Simulation summary

## perovskite YTiO3 (Pnma)
PBE results
bulk modulus: 183 GPa
lab value: bulk modulus 163 GPa (GdFeO3-type perovskite, isothermal, from high-pressure compression)

## orthoferrite YbFeO3
PBE0 results
volume: 11.0 Å³/atom
lab value: volume 11.01 Å³/atom (diffraction)

## SmRh2 (Fd-3m)
revPBE+D3 results
volume: 17.5 Å³/atom
lab value: volume 17.61 Å³/atom (diffraction)

## B2 ScIr (Pm-3m)
rVV10 results
magnetic moment: 0.00 μB/atom

## rocksalt TaC (Fm-3m)
vdW-DF3-opt2 results
bulk modulus: 336 GPa
lab value: bulk modulus 330 GPa

## EuOs4Sb12 (Im-3)
r2SCAN+D4 results
spin moment of Eu: 6.86 μB
spin moment of Os: 0.14 μB

## WOF4 (P-1)
MS2 results
volume: 16.4 Å³/atom
lab value: WOF4 (C2/m): volume 14.86 Å³/atom (diffraction)

## LuCo3B2 (P6/mmm)
MS2 results
lattice constant a: 4.976 Å
lattice constant c: 2.921 Å
lab value: a = 4.959, c = 3.035 Å (diffraction)